DFT results

| Crystal | Space group | Case | Theory | Remark | Result | experiment |
|---|---|---|---|---|---|---|
| PtSnY2 | I41md | spin polarization neglected | r2SCAN | - | density 8.17 g/cm³; cohesive energy 5.36 eV/atom; states at Fermi level 0.494 per eV per atom | - |
| B2CdF8 | I4/m | - | r²SCAN0 | - | computed band gap 9.71 eV | - |
| CsFeMo2O8 | P-3m1 | - | r²SCAN+U | the magnetic order is undecided | largest atomic moment 4.05 μB; magnetisation 0.00 T; lead of parallel spins over the best other order 0.0 meV per magnetic atom | - |
| HfNbIr3Zn | P4/nmm | - | r2SCAN | - | bulk modulus 240 GPa | - |
| BLiO3Zn | P1 | - | HSE06 | - | net moment 0.00 μB per atom | - |
| TiMo4B15 | P-6m2 | - | PBE | - | volume 8.5 Å³ per atom | - |
| IrLiSnZr | F-43m | - | r2SCAN | - | energy above competing phases -128 meV/atom | - |
| CsCoCl3 | P63/mmc | - | PBE | - | volume 28.2 Å³ per atom | volume 27.09 Å³/atom (diffraction) |